Relaxed structures from a DFT study of B on Nb's site in LiNbO3 (R3c)

They can include metastable forms and reference structures, such as a clean host or a free molecule. Learned potentials proposed many of the starting structures, and made any amorphous part.

A periodic cell (BLi38Nb37O114, charge -1, atomic moments summing to 0.8 μB), relaxed in r2SCAN:
190
Lattice="7.7065 10.3818 4.6279 12.8441 -1.4831 -4.6279 -5.1376 11.8649 -4.6279" pbc="T T T"
Li 7.703 10.381 -8.853
O 8.472 8.889 -7.774
O 6.031 10.469 -7.773
O 8.615 11.791 -7.778
Li 5.305 8.955 -6.897
Li 10.153 9.008 -6.907
Li 7.68 13.192 -6.918
Nb 10.27 14.81 -6.253
Nb 10.26 5.945 -6.248
Nb 2.59 10.389 -6.248
O 12.17 3.035 -5.367
O 9.3 4.57 -5.354
O 6.847 5.774 -5.36
O 11.945 5.761 -5.365
O 4.544 7.532 -5.353
O 1.585 9.024 -5.364
O 11.759 9.067 -5.352
O -0.887 10.192 -5.365
O 1.877 11.91 -5.354
O 12.126 11.94 -5.362
O 4.147 13.43 -5.361
O 9.268 13.439 -5.35
O 6.82 14.539 -5.352
O 11.938 14.664 -5.355
O 9.589 16.357 -5.363
O 11.837 17.918 -5.367
O 9.576 7.483 -5.34
O 6.861 9.276 -5.265
O 4.264 10.218 -5.342
O 9.084 10.188 -5.273
B 7.723 10.338 -5.319
O 7.215 11.619 -5.286
Li 10.284 2.947 -4.627
Li 2.591 7.434 -4.633
Li 12.822 7.425 -4.635
Li 7.71 7.456 -4.622
Li 5.154 11.845 -4.61
Li 10.237 11.843 -4.634
Li -0.02 11.869 -4.627
Li 7.708 16.292 -4.636
Li 12.856 16.329 -4.627
Nb 10.278 -0.048 -3.921
Nb 7.72 4.446 -3.925
Nb 12.83 4.44 -3.925
Nb -0.002 8.919 -3.92
Nb 5.125 8.924 -3.9
Nb 10.263 8.869 -3.896
Nb 2.558 13.339 -3.925
Nb -2.614 13.366 -3.921
Nb 7.748 13.364 -3.89
Nb 12.838 13.358 -3.925
Nb 10.293 17.791 -3.922
Nb 15.453 17.826 -3.919
O 8.555 -0.185 -3.054
O 5.829 1.542 -3.067
O 3.581 3.103 -3.07
O 6.043 4.283 -3.066
O 3.264 6.022 -3.061
O 13.518 5.992 -3.05
O 1.001 7.547 -3.051
O 6.152 7.552 -3.068
O 13.704 8.714 -3.061
O 10.935 10.449 -3.07
O 16.074 10.447 -3.071
O 13.819 11.989 -3.067
O 6.038 13.137 -3.083
O 16.301 13.174 -3.07
O -1.871 14.928 -3.053
O 3.258 14.872 -3.067
O 0.99 16.427 -3.066
O 6.156 16.407 -3.063
O 16.435 16.401 -3.054
O 3.466 17.594 -3.07
O 10.959 1.535 -3.03
O 8.698 3.074 -3.042
O 13.821 3.09 -3.035
O 11.169 4.262 -3.035
O 8.399 5.984 -3.034
O 11.236 7.518 -3.032
O -1.664 8.734 -3.029
O 8.596 8.72 -2.997
O 3.469 8.757 -3.032
O 0.68 10.446 -3.036
O 5.828 10.447 -3.004
O -1.579 11.989 -3.03
O 3.554 11.982 -3.037
O 8.698 11.981 -3.002
O 0.882 13.179 -3.042
O 11.164 13.18 -3.037
O 8.429 14.869 -3.027
O 13.539 14.892 -3.044
O 11.276 16.438 -3.037
O 8.602 17.607 -3.05
O 13.742 17.621 -3.03
O 10.963 19.322 -3.03
Li 7.699 1.468 -2.319
Li -0.002 5.937 -2.306
Li 5.144 5.937 -2.317
Li 10.272 5.898 -2.286
Li 15.412 5.926 -2.305
Li 2.545 10.403 -2.288
Li 12.837 10.383 -2.317
Li -0.011 14.843 -2.319
Li 5.142 14.822 -2.321
Li 10.315 14.846 -2.28
Li 15.43 14.832 -2.32
Li 7.714 19.283 -2.305
Li 7.707 10.382 -2.235
Nb 10.279 2.91 -1.629
Nb 0.008 2.96 -1.608
Nb 5.145 2.965 -1.615
Nb 2.556 7.409 -1.606
Nb 7.71 7.412 -1.598
Nb 12.859 7.406 -1.605
Nb 17.983 7.425 -1.607
Nb -0.049 11.887 -1.627
Nb 5.135 11.862 -1.6
Nb 10.277 11.868 -1.601
Nb 15.41 11.871 -1.616
Nb 2.565 16.308 -1.613
Nb 7.706 16.338 -1.6
Nb 12.891 16.346 -1.628
Nb 5.129 20.759 -1.607
O 4.179 1.602 -0.773
O 1.713 2.815 -0.79
O 17.256 8.974 -0.787
O 14.409 10.498 -0.751
O 17.074 11.717 -0.774
O 1.867 17.826 -0.773
O 4.15 19.355 -0.789
O 1.914 0.053 -0.742
O 6.832 2.784 -0.748
O 4.456 4.518 -0.749
O 9.629 4.472 -0.739
O 1.586 6.049 -0.726
O 6.709 6.047 -0.741
O 11.862 6.037 -0.742
O 4.243 7.246 -0.744
O 9.385 7.219 -0.727
O 14.521 7.246 -0.726
O 12.154 8.949 -0.747
O 1.869 8.957 -0.743
O 7.022 8.953 -0.721
O 4.131 10.509 -0.729
O 9.286 10.504 -0.722
O 19.547 10.529 -0.741
O 1.632 11.674 -0.74
O 6.813 11.691 -0.722
O 11.959 11.687 -0.744
O 4.455 13.414 -0.749
O 9.607 13.417 -0.729
O 14.726 13.423 -0.748
O 1.562 14.939 -0.747
O 6.725 14.949 -0.749
O 11.862 15 -0.74
O 4.255 16.131 -0.75
O 9.39 16.157 -0.739
O 7.011 17.853 -0.723
O 1.658 20.565 -0.74
Li 2.586 4.443 0.002
Li 7.724 4.438 -0.006
Li 5.128 8.9 0.018
Li 10.28 8.889 0.016
Li 15.408 8.917 0.004
Li 2.554 13.34 -0.009
Li 7.714 13.358 0.017
Li 12.846 13.368 -0.007
Li 5.123 17.787 0.007
Nb 5.131 5.926 0.699
Nb 10.287 5.913 0.7
Nb 2.547 10.381 0.699
Nb 7.707 10.381 0.721
Nb 12.852 10.377 0.699
Nb 5.139 14.841 0.698
Nb 10.286 14.85 0.699
O 3.455 5.76 1.581
O 5.809 7.474 1.567
O 10.971 7.452 1.566
O 3.54 9.019 1.564
O 8.699 9.008 1.575
O 13.832 9.011 1.578
O 6.021 10.208 1.576
O 11.172 10.192 1.565
O 8.4 11.927 1.576
O 6.139 13.478 1.564
O 8.611 14.672 1.565
O 5.833 16.371 1.579
Li 7.702 7.395 2.321
Li 5.125 11.88 2.32
Li 10.295 11.87 2.32

A periodic cell (BLi38Nb37O114, charge +1, atomic moments summing to 0.9 μB), relaxed in r2SCAN:
190
Lattice="7.7065 10.3818 4.6279 12.8441 -1.4831 -4.6279 -5.1376 11.8649 -4.6279" pbc="T T T"
Li 7.775 10.453 -9.12
O 8.586 11.851 -7.849
O 6.125 10.398 -7.494
O 8.101 9.04 -7.438
Li 10.189 8.895 -7.024
Li 7.741 13.344 -6.996
Li 4.952 8.791 -6.888
B 7.101 9.734 -6.61
Nb 10.267 5.964 -6.238
Nb 2.507 10.389 -6.233
Nb 10.286 14.831 -6.239
O 7.87 10.853 -5.76
O 6.556 8.946 -5.563
O 12.154 3.032 -5.356
O 9.278 4.611 -5.359
O 6.799 5.759 -5.35
O 4.383 7.432 -5.371
O 9.566 7.586 -5.394
O 1.524 9.02 -5.354
O 11.704 9.091 -5.354
O 7.015 11.801 -5.361
O 1.844 11.935 -5.354
O 4.122 13.454 -5.354
O 9.259 13.466 -5.368
O 6.806 14.566 -5.362
O 9.573 16.381 -5.364
O 11.92 5.803 -5.338
O -0.914 10.223 -5.35
O 4.168 10.202 -5.349
O 12.126 11.953 -5.35
O 11.94 14.672 -5.343
O 11.845 17.919 -5.35
Li 7.669 7.495 -4.709
Li 10.267 2.958 -4.62
Li 2.541 7.426 -4.609
Li 12.888 7.42 -4.635
Li 5.034 11.821 -4.6
Li -0.042 11.881 -4.618
Li 7.685 16.311 -4.623
Li 12.824 16.311 -4.61
Li 10.313 12.017 -4.514
Nb 5.153 8.903 -3.988
Nb 10.316 -0.074 -3.859
Nb 7.702 4.463 -3.917
Nb 12.845 4.452 -3.919
Nb 10.321 8.752 -3.852
Nb -0.019 8.919 -3.908
Nb 12.856 13.345 -3.901
Nb -2.596 13.402 -3.917
Nb 2.535 13.366 -3.921
Nb 7.739 13.413 -3.891
Nb 10.258 17.76 -3.905
Nb 15.333 17.814 -3.912
O 5.812 1.551 -3.071
O 3.559 3.09 -3.057
O 13.838 3.105 -3.05
O 6.033 4.286 -3.05
O 6.151 7.549 -3.094
O 3.474 8.703 -3.074
O 8.572 8.75 -3.113
O 13.693 8.7 -3.064
O 5.804 10.446 -3.093
O 10.881 10.429 -3.134
O 3.538 12.003 -3.05
O 8.697 11.97 -3.098
O 6.036 13.151 -3.087
O 11.156 13.167 -3.052
O 13.662 17.592 -3.074
O 8.613 -0.199 -3.035
O 10.959 1.487 -3.015
O 8.712 3.086 -3.048
O 11.175 4.245 -3.027
O 3.236 5.978 -3.036
O 8.412 5.987 -3.038
O 13.517 5.996 -3.028
O 11.238 7.437 -2.977
O 0.969 7.553 -3.041
O -1.715 8.749 -3.049
O 16.085 10.441 -3.04
O 0.649 10.452 -3.019
O -1.647 11.988 -3.004
O 13.829 11.986 -3.031
O 0.856 13.18 -3.035
O 16.308 13.164 -3.027
O -1.862 14.95 -3.045
O 3.229 14.897 -3.031
O 8.419 14.905 -3.009
O 13.53 14.889 -3.031
O 6.126 16.426 -3.043
O 11.244 16.403 -3.039
O 0.99 16.46 -3.041
O 16.367 16.503 -3.018
O 3.457 17.629 -3.026
O 8.575 17.619 -3.031
O 10.904 19.32 -3.031
Li 7.69 10.384 -2.353
Li 7.699 1.483 -2.324
Li -0.01 5.939 -2.302
Li 5.134 5.948 -2.321
Li 15.415 5.936 -2.303
Li 2.558 10.382 -2.32
Li 12.821 10.378 -2.329
Li 5.128 14.827 -2.308
Li 10.283 14.82 -2.269
Li 15.408 14.835 -2.29
Li -0.009 14.867 -2.303
Li 7.682 19.293 -2.298
Li 10.259 5.859 -2.236
Nb 10.249 2.946 -1.61
Nb -0.005 2.959 -1.592
Nb 5.125 2.974 -1.611
Nb 2.58 7.435 -1.627
Nb 7.699 7.423 -1.629
Nb 12.887 7.401 -1.561
Nb 17.976 7.407 -1.601
Nb 15.436 11.848 -1.575
Nb -0.055 11.904 -1.619
Nb 5.126 11.871 -1.62
Nb 10.246 11.85 -1.617
Nb 2.559 16.327 -1.599
Nb 12.821 16.284 -1.586
Nb 7.682 16.35 -1.576
Nb 5.118 20.797 -1.596
O 4.159 1.608 -0.757
O 1.706 2.839 -0.803
O 7.016 8.965 -0.753
O 11.937 11.661 -0.773
O 1.882 0.089 -0.737
O 6.813 2.798 -0.736
O 4.458 4.528 -0.735
O 9.605 4.489 -0.717
O 1.557 6.089 -0.736
O 6.713 6.076 -0.739
O 11.864 6.052 -0.698
O 9.375 7.231 -0.734
O 4.245 7.255 -0.733
O 14.548 7.256 -0.71
O 12.144 8.947 -0.745
O 17.316 8.943 -0.686
O 1.891 8.975 -0.747
O 4.12 10.524 -0.738
O 9.27 10.488 -0.741
O 14.418 10.492 -0.727
O 19.554 10.493 -0.692
O 17.084 11.642 -0.666
O 1.603 11.686 -0.711
O 6.801 11.687 -0.748
O 4.459 13.421 -0.742
O 9.569 13.385 -0.738
O 14.747 13.403 -0.723
O 11.826 14.918 -0.737
O 1.56 14.963 -0.727
O 6.698 14.963 -0.722
O 9.36 16.143 -0.712
O 4.221 16.158 -0.708
O 1.877 17.88 -0.708
O 6.977 17.87 -0.711
O 1.669 20.62 -0.702
O 4.112 19.482 -0.642
Li 2.569 4.485 -0.012
Li 7.697 4.461 0.008
Li 5.128 8.917 0.001
Li 10.263 8.895 0.022
Li 15.429 8.904 0.039
Li 2.559 13.347 0.015
Li 7.686 13.346 0.018
Li 12.839 13.336 -0.003
Li 5.096 17.838 0.031
Nb 5.126 5.946 0.705
Nb 10.271 5.942 0.723
Nb 2.546 10.388 0.707
Nb 7.686 10.376 0.703
Nb 12.824 10.394 0.693
Nb 5.132 14.838 0.718
Nb 10.249 14.827 0.715
O 3.457 5.782 1.591
O 5.819 7.486 1.591
O 10.938 7.475 1.608
O 3.541 9.039 1.598
O 8.683 9.019 1.586
O 13.81 9.026 1.575
O 6.011 10.204 1.579
O 11.149 10.209 1.572
O 8.361 11.923 1.579
O 6.112 13.478 1.6
O 8.57 14.651 1.574
O 5.785 16.405 1.606
Li 7.696 7.43 2.326
Li 10.264 11.878 2.318
Li 5.137 11.859 2.354

A periodic cell (BLi38Nb37O114, charge +3, atomic moments summing to 0.9 μB), relaxed in r2SCAN:
190
Lattice="7.7065 10.3818 4.6279 12.8441 -1.4831 -4.6279 -5.1376 11.8649 -4.6279" pbc="T T T"
O 8.311 9.145 -7.794
B 7.717 10.39 -7.79
O 6.34 10.503 -7.824
O 8.502 11.526 -7.765
Li 10.211 8.869 -7.082
Li 5.209 9.019 -6.957
Li 7.758 13.263 -7.018
Nb 10.278 5.988 -6.246
Nb 2.561 10.373 -6.239
Nb 10.235 14.82 -6.236
O 12.126 3.063 -5.378
O 9.272 4.638 -5.373
O 6.828 5.779 -5.361
O 4.543 7.538 -5.36
O 9.572 7.623 -5.419
O 1.577 9.011 -5.356
O 11.727 9.094 -5.369
O -0.871 10.222 -5.372
O 1.886 11.922 -5.375
O 12.148 11.948 -5.361
O 9.22 13.397 -5.405
O 4.116 13.453 -5.368
O 6.805 14.516 -5.376
O 11.914 14.635 -5.37
O 11.838 17.882 -5.372
O 11.919 5.808 -5.335
O 6.816 9.252 -5.303
O 4.235 10.191 -5.348
O 9.568 16.34 -5.341
O 7.582 10.389 -5.209
O 6.889 11.537 -5.244
Li 10.259 3.021 -4.651
Li 2.571 7.404 -4.663
Li 12.89 7.42 -4.636
Li 7.737 7.458 -4.619
Li 5 11.833 -4.56
Li 0.014 11.859 -4.643
Li 7.683 16.31 -4.629
Li 12.81 16.296 -4.645
Li 10.352 12.029 -4.508
Nb 10.285 0.044 -4.012
Nb -2.541 13.322 -4.014
Nb 15.353 17.807 -4.008
Nb 12.824 4.441 -3.908
Nb 7.707 4.454 -3.932
Nb 10.339 8.756 -3.859
Nb 0.006 8.918 -3.916
Nb 5.036 8.918 -3.867
Nb 2.534 13.36 -3.929
Nb 7.744 13.402 -3.895
Nb 12.867 13.379 -3.927
Nb 10.297 17.794 -3.899
O 10.898 10.44 -3.158
O 5.812 1.542 -3.066
O 3.554 3.088 -3.065
O 8.711 3.078 -3.069
O 3.236 6.012 -3.058
O 8.398 5.991 -3.054
O 6.133 7.565 -3.093
O 8.602 8.727 -3.095
O 13.705 8.699 -3.064
O -1.686 8.751 -3.062
O 16.089 10.448 -3.053
O 8.714 11.966 -3.105
O 6.035 13.143 -3.094
O 0.85 13.174 -3.059
O 11.178 13.182 -3.059
O 13.543 14.929 -3.059
O 0.98 16.444 -3.054
O 6.148 16.431 -3.063
O 3.454 17.627 -3.057
O 8.689 -0.226 -3.044
O 10.993 1.503 -3.045
O 13.801 3.069 -3.045
O 6.031 4.275 -3.047
O 11.154 4.253 -3.033
O 13.53 5.975 -3.028
O 11.26 7.439 -2.993
O 0.963 7.54 -3.03
O 3.397 8.753 -3.008
O 5.788 10.439 -3.026
O 0.664 10.456 -3.031
O -1.637 11.971 -3.048
O 3.534 12.005 -3.048
O 13.84 12.001 -3.047
O 16.303 13.187 -3.05
O -1.972 14.831 -3.049
O 3.23 14.898 -3.048
O 8.42 14.882 -3.019
O 11.29 16.432 -3.036
O 16.382 16.563 -3.04
O 8.61 17.618 -3.039
O 13.74 17.692 -3.039
O 10.987 19.322 -3.026
Li 7.706 10.379 -2.364
Li 7.707 1.465 -2.328
Li 10.258 5.866 -2.252
Li 15.416 5.896 -2.32
Li -0.036 5.952 -2.321
Li 5.125 5.953 -2.332
Li 2.527 10.413 -2.274
Li 12.825 10.376 -2.349
Li -0.034 14.849 -2.316
Li 5.142 14.831 -2.335
Li 10.308 14.845 -2.281
Li 15.433 14.869 -2.315
Li 7.724 19.291 -2.325
Nb 10.258 2.927 -1.623
Nb -0.006 3.03 -1.647
Nb 5.135 2.978 -1.643
Nb 2.523 7.396 -1.589
Nb 7.695 7.404 -1.635
Nb 12.903 7.389 -1.572
Nb 17.924 7.394 -1.644
Nb -0.032 11.898 -1.619
Nb 5.119 11.891 -1.615
Nb 10.275 11.862 -1.636
Nb 15.402 11.876 -1.628
Nb 2.566 16.322 -1.635
Nb 12.868 16.338 -1.612
Nb 7.693 16.363 -1.592
Nb 5.174 20.741 -1.645
O 1.892 0.077 -0.835
O 6.691 6.059 -0.76
O 12.178 8.943 -0.758
O 7.003 8.96 -0.778
O 9.289 10.484 -0.778
O 19.533 10.524 -0.839
O 6.813 11.72 -0.765
O 11.959 11.659 -0.788
O 4.448 13.445 -0.756
O 1.669 20.577 -0.835
O 4.126 1.596 -0.731
O 1.636 2.804 -0.728
O 6.794 2.789 -0.742
O 4.433 4.49 -0.746
O 9.619 4.477 -0.727
O 1.537 6.036 -0.726
O 11.868 6.048 -0.716
O 4.214 7.223 -0.745
O 9.368 7.222 -0.741
O 14.569 7.237 -0.715
O 17.297 8.933 -0.735
O 1.872 8.957 -0.724
O 4.124 10.534 -0.725
O 14.446 10.508 -0.742
O 1.625 11.683 -0.722
O 17.102 11.695 -0.722
O 9.605 13.396 -0.747
O 14.739 13.418 -0.74
O 1.567 14.974 -0.738
O 6.701 14.985 -0.743
O 11.862 14.993 -0.727
O 9.38 16.143 -0.738
O 4.226 16.178 -0.74
O 1.869 17.882 -0.723
O 7.003 17.885 -0.729
O 4.157 19.432 -0.734
Li 2.539 4.441 0.011
Li 7.697 4.456 -0.015
Li 5.118 8.887 -0.024
Li 10.288 8.893 -0.019
Li 15.436 8.902 0.02
Li 12.839 13.344 -0.024
Li 2.566 13.359 -0.01
Li 7.694 13.376 -0.02
Li 5.126 17.841 0.014
Nb 7.697 10.385 0.607
Nb 5.107 5.919 0.686
Nb 10.272 5.924 0.695
Nb 2.55 10.393 0.701
Nb 12.855 10.378 0.677
Nb 10.281 14.846 0.691
Nb 5.124 14.871 0.689
O 5.785 7.466 1.541
O 11.18 10.193 1.533
O 6.123 13.513 1.543
O 3.432 5.701 1.579
O 10.959 7.479 1.56
O 3.549 9.017 1.565
O 13.872 9.026 1.561
O 8.675 9.066 1.587
O 6.066 10.2 1.59
O 8.351 11.893 1.59
O 8.588 14.661 1.554
O 5.772 16.433 1.591
Li 7.67 7.451 2.241
Li 10.257 11.833 2.244
Li 5.165 11.88 2.247
Li 7.695 10.392 3.396

A periodic cell (BLi16Nb15O48, charge +4), relaxed in HSE06 with forces of up to 0.20 eV/Å left:
80
Lattice="-5.1376 -8.8986 0 -10.2753 0 0 -5.1376 -2.9662 -9.2559" pbc="T T T"
Li -7.764 -7.432 -9.227
Li -12.8 -7.329 -9.226
Li -10.198 -3.012 -9.227
Nb -17.931 -10.403 -8.57
Nb -12.792 -10.331 -8.554
Nb -15.439 -5.922 -8.562
Nb -10.247 -5.919 -8.54
O -14.802 -4.207 -7.777
B -5.097 -2.957 -7.781
O -6.47 -2.825 -7.751
O -9.439 -10.737 -7.739
O -14.349 -10.668 -7.612
O -17.425 -8.899 -7.619
O -12.153 -8.888 -7.586
O -9.223 -7.212 -7.636
O -14.378 -7.112 -7.62
O -11.874 -6.184 -7.637
O -6.731 -6.08 -7.577
O -9.66 -4.4 -7.63
O -11.872 -2.799 -7.602
Li -10.171 -8.89 -7.099
Li -12.845 -4.516 -7.114
Li -7.722 -4.363 -7.069
Li -15.378 -8.888 -6.946
Nb -12.798 -7.39 -6.21
Nb -7.706 -7.399 -6.215
Nb -10.293 -2.976 -6.212
O -16.022 -10.332 -5.36
O -13.832 -8.699 -5.369
O -16.346 -7.622 -5.351
O -8.763 -8.722 -5.34
O -11.183 -7.678 -5.284
O -8.296 -5.862 -5.291
O -13.411 -5.818 -5.329
O -11.352 -4.252 -5.306
O -8.661 -3.257 -5.302
O -5.908 -4.141 -5.246
O -5.24 -3.083 -5.153
O -5.876 -2.025 -5.108
Li -10.266 -5.931 -4.906
Li -15.295 -6.024 -4.552
Li -7.585 -10.2 -4.486
Li -7.898 -1.529 -4.535
Nb -15.381 -8.872 -3.973
Nb -10.155 -8.74 -3.805
Nb -12.712 -4.617 -3.786
Nb -7.89 -4.477 -3.806
O -11.818 -9.159 -3.093
O -6.704 -5.7 -3.075
O -4.18 -4.668 -3.076
O -12.253 -2.956 -3.112
O -7.08 -2.934 -3.068
O -4.074 -1.301 -3.073
O -6.702 -9.123 -3.007
O -14.776 -7.383 -3.012
O -9.254 -1.257 -3.013
O -9.528 -7.319 -2.881
O -11.81 -5.888 -2.869
O -9.447 -4.617 -2.879
Li -10.323 -2.843 -2.351
Li -12.869 -7.538 -2.335
Li -7.559 -7.421 -2.316
Li -5.099 -2.963 -2.266
Nb -5.107 -5.869 -1.6
Nb -7.645 -1.51 -1.601
Nb -2.603 -1.495 -1.597
Nb -10.246 -5.926 -1.436
Li -15.398 -8.902 -1.175
O -13.415 -8.833 -0.804
O -6.151 -7.213 -0.799
O -11.188 -1.752 -0.809
O -8.295 -8.879 -0.687
O -13.787 -6.144 -0.68
O -5.763 -4.383 -0.707
O -8.673 -2.763 -0.696
O -3.562 -2.819 -0.706
O -6.021 -1.697 -0.705
O -11.222 -7.274 -0.589
O -8.604 -6.104 -0.581
O -10.933 -4.429 -0.572

A periodic cell (BLi16Nb15O48, charge +3, net moment 1 μB), relaxed in HSE06 with forces of up to 0.54 eV/Å left:
80
Lattice="-5.1376 -8.8986 0 -10.2753 0 0 -5.1376 -2.9662 -9.2559" pbc="T T T"
Li -7.736 -7.441 -9.227
Li -12.794 -7.346 -9.235
Li -10.201 -2.999 -9.226
Nb -17.934 -10.406 -8.575
Nb -12.777 -10.349 -8.557
Nb -15.435 -5.931 -8.571
Nb -10.23 -5.925 -8.524
O -14.809 -4.232 -7.755
O -6.459 -2.825 -7.791
O -9.416 -10.758 -7.718
B -5.088 -2.972 -7.744
O -14.354 -10.673 -7.624
O -17.407 -8.901 -7.627
O -12.163 -8.887 -7.603
O -9.238 -7.235 -7.625
O -14.384 -7.142 -7.629
O -11.874 -6.183 -7.638
O -6.741 -6.116 -7.618
O -9.633 -4.42 -7.606
O -11.857 -2.805 -7.624
Li -12.85 -4.51 -7.104
Li -10.183 -8.96 -7.025
Li -15.382 -8.898 -6.959
Li -7.626 -4.355 -6.956
Nb -12.804 -7.388 -6.218
Nb -7.705 -7.403 -6.213
Nb -10.288 -2.974 -6.208
O -16.032 -10.329 -5.367
O -13.828 -8.702 -5.37
O -16.342 -7.618 -5.351
O -8.744 -8.726 -5.337
O -11.196 -7.683 -5.292
O -8.259 -5.851 -5.308
O -13.432 -5.815 -5.345
O -11.366 -4.254 -5.317
O -8.699 -3.227 -5.264
O -6.052 -4.042 -5.23
O -5.92 -1.816 -5.17
O -5.281 -2.964 -5.15
Li -10.223 -5.929 -4.82
Li -15.372 -5.885 -4.623
Li -7.821 -1.522 -4.558
Li -7.591 -10.211 -4.495
Nb -15.37 -8.866 -3.967
Nb -10.196 -8.808 -3.831
Nb -12.729 -4.62 -3.804
Nb -7.802 -4.446 -3.812
O -4.182 -4.68 -3.07
O -12.259 -2.959 -3.124
O -4.083 -1.318 -3.058
O -11.841 -9.143 -3.043
O -6.701 -9.124 -3.005
O -14.767 -7.395 -2.996
O -6.696 -5.721 -3.046
O -7.099 -2.934 -2.972
O -9.258 -1.255 -3.003
O -9.564 -7.368 -2.916
O -11.816 -5.881 -2.894
O -9.408 -4.661 -2.926
Li -10.309 -2.88 -2.378
Li -12.858 -7.528 -2.314
Li -7.584 -7.424 -2.337
Li -5.108 -2.975 -2.329
Nb -5.106 -5.875 -1.599
Nb -7.644 -1.512 -1.574
Nb -2.602 -1.504 -1.598
Nb -10.227 -5.938 -1.484
Li -15.401 -8.912 -1.17
O -13.432 -8.828 -0.784
O -6.146 -7.222 -0.796
O -11.186 -1.765 -0.814
O -8.3 -8.887 -0.696
O -13.778 -6.144 -0.679
O -5.756 -4.39 -0.703
O -8.678 -2.768 -0.669
O -3.558 -2.826 -0.701
O -6.025 -1.685 -0.674
O -11.222 -7.267 -0.612
O -8.596 -6.127 -0.61
O -10.906 -4.438 -0.612

A periodic cell (BLi16Nb15O48, charge +2, net moment 2 μB), relaxed in HSE06 with forces of up to 0.24 eV/Å left:
80
Lattice="-5.1376 -8.8986 0 -10.2753 0 0 -5.1376 -2.9662 -9.2559" pbc="T T T"
Li -7.787 -7.423 -9.228
Li -12.821 -7.311 -9.223
Nb -17.878 -10.374 -8.68
Nb -12.825 -10.312 -8.54
Nb -15.499 -5.917 -8.549
Nb -10.27 -5.88 -8.526
O -9.443 -10.737 -7.846
O -14.872 -4.207 -7.777
B -5.125 -2.927 -7.784
O -9.282 -7.237 -7.674
O -11.867 -2.799 -7.664
O -6.498 -2.765 -7.723
O -14.393 -10.633 -7.61
O -17.455 -8.896 -7.641
O -12.174 -8.86 -7.57
O -14.428 -7.105 -7.617
O -11.913 -6.148 -7.637
O -6.807 -6.132 -7.607
O -9.657 -4.401 -7.601
Li -10.159 -8.959 -7.229
Li -12.907 -4.453 -7.105
Li -15.451 -8.864 -6.955
Li -7.524 -4.313 -6.892
Nb -12.813 -7.358 -6.2
Nb -7.812 -7.402 -6.222
Nb -10.333 -2.961 -6.21
O -16.079 -10.311 -5.368
O -8.868 -8.803 -5.385
O -13.867 -8.673 -5.366
O -16.439 -7.635 -5.349
O -8.501 -6.003 -5.259
O -13.48 -5.807 -5.337
O -6.359 -4.503 -5.282
O -11.427 -4.213 -5.305
O -8.755 -3.2 -5.266
O -3.728 -2.879 -5.317
O -4.875 -2.572 -5.256
O -11.236 -7.602 -5.243
Li -5.159 -5.888 -4.718
Li -10.294 -5.787 -4.625
Li -7.608 -10.183 -4.503
Li -7.944 -1.494 -4.492
Nb -15.422 -8.836 -3.981
Nb -7.585 -4.476 -4.001
Nb -10.175 -8.724 -3.819
Nb -12.799 -4.577 -3.797
O -11.853 -9.188 -3.175
O -4.246 -4.641 -3.062
O -12.27 -2.948 -3.059
O -6.745 -9.098 -2.998
O -14.804 -7.386 -3.001
O -9.474 -4.71 -2.957
O -7.089 -2.896 -3.044
O -9.307 -1.25 -3.025
O -4.115 -1.274 -3.036
O -11.868 -5.86 -2.923
O -6.751 -5.773 -2.925
O -9.551 -7.357 -2.843
Li -12.854 -7.527 -2.357
Li -10.301 -2.898 -2.434
Li -7.6 -7.406 -2.265
Li -5.146 -2.927 -2.331
Nb -5.174 -5.859 -1.597
Nb -10.181 -5.774 -1.564
Nb -7.672 -1.547 -1.624
Nb -2.618 -1.472 -1.584
Li -15.377 -8.876 -1.174
O -13.418 -8.83 -0.873
O -11.215 -1.7 -0.785
O -8.325 -8.847 -0.677
O -11.26 -7.221 -0.669
O -6.159 -7.224 -0.741
O -13.815 -6.124 -0.706
O -5.796 -4.369 -0.688
O -8.707 -2.764 -0.685
O -3.589 -2.79 -0.696
O -6.048 -1.68 -0.698
O -8.619 -6.07 -0.572
O -10.965 -4.364 -0.612
Li -10.244 -8.872 -0.01
